Formula & Symmetry & Case & Method & Volume [Å³/atom] & expt. \\
\hline
Si$_{2}$GeSn & #115 & - & CHGNet 0.3.0 (machine-learned potential) & 25 & - \\
YCo2Si2 & I4/mmm & - & DFT-PBEsol & 14 & - \\
BaAlGa & #187 & - & DFT-PBE & 31 & - \\
LiGaAs & P63/mmc & - & PET-OMAD-S (machine-learned potential) & 17 & - \\
TaW2N3 & P-6m2 & - & DFT-r2SCAN & 10 & - \\
PbZnS$_{2}$ & #186 & - & DFT-PBEsol & 26 & - \\
titanium nitride & - & - & MEAM (force field) & 10 & volume 9.49 Å³/atom (diffraction) \\
quicklime & - & - & DFT-r2SCAN & 14 & volume 13.92 Å³/atom (298 K, diffraction) \\
SrCaF$_{4}$ & #123 & - & DFT (LDA) & 14 & - \\
B2 ruthenium aluminide & #221 & -1.5% biaxial strain in the (111) plane & DFT-r2SCAN & 13 & unstrained RuAl (Pm-3m): volume 13.39 Å³/atom (diffraction) \\
L12 zirconium trialuminide & - & - & DFT-PBEsol & 17 & ZrAl3 (I4/mmm): volume 17.28 Å³/atom (diffraction) \\
niobium arsenide & #109 & at 5 GPa & PET-OMAD-S (machine-learned potential) & 17 & NbAs (I41md) at ambient pressure: volume 17.39 Å³/atom (diffraction) \\
Sr$_{3}$LaBi$_{2}$ & #71 & - & DFT-r2SCAN & 38 & - \\
α-cesium chloride & - & - & DFT-PBE & 37 & volume 35.04 Å³/atom (diffraction) \\
Ge$_{2}$SiC & #115 & -3% biaxial strain in the (001) plane & DFT-PBE & 16 & - \\
V & Im-3m & -0.5% biaxial strain in the (001) plane & MEAM (force field) & 14 & unstrained V (Im-3m): volume 13.83 Å³/atom (298 K, diffraction) \\
HfZr$_{2}$CN$_{2}$ & #156 & - & DFT-PBE & 12 & - \\
AlSb & F-43m & - & PBEsol+D3 & 29 & volume 28.86 Å³/atom (diffraction) \\
NaCl-type strontium telluride & - & - & PET-OMAD-S (machine-learned potential) & 36 & - \\
TaRu3 & Pm-3m & - & DFT-PBEsol & 14 & - \\
TaMoN & #160 & - & DFT-r2SCAN & 13 & TaMoN (P4/nmm): volume 12.34 Å³/atom (diffraction) \\
GaInAs2 & R-3m & - & DFT-r2SCAN & 21 & - \\
LiAgIn$_{2}$Te$_{4}$ & #82 & - & vdW-DF-C09 & 33 & - \\
SrAlGeH & #156 & -1% biaxial strain in the (0001) plane & SevenNet-0 (machine-learned potential) & 20 & - \\
silver metasilicate & #63 & - & DFT-PBEsol & 14 & Ag2SiO3 (P212121): volume 13.35 Å³/atom (diffraction) \\
2H delafossite silver cobalt oxide & - & - & PET-OMat-S+D3(BJ) (machine-learned potential) & 11 & - \\
wurtzite germanium carbide & - & - & TPSS & 12 & - \\
T2-MgAl$_{2}$C$_{2}$ & - & at 8 GPa & DFT-PBE & 11 & MgAl2C2 (P-3m1) at ambient pressure: volume 11.49 Å³/atom (298 K, diffraction) \\
cubic barium fluoride & #225 & -1.5% uniaxial strain along [110] & DFT-PBE & 20 & unstrained BaF2 (Fm-3m): volume 19.86 Å³/atom (diffraction) \\
iridium & - & +1.5% biaxial strain in the (001) plane & DFT-PBEsol & 14 & unstrained Ir (Fm-3m): volume 14.15 Å³/atom (diffraction) \\
ilmenite-type MgGeO3 & R-3 & - & DFT (LDA) & 9 & volume 9.67 Å³/atom (diffraction) \\
half-Heusler LiAlSi & - & - & DFT (LDA) & 17 & volume 17.38 Å³/atom (diffraction) \\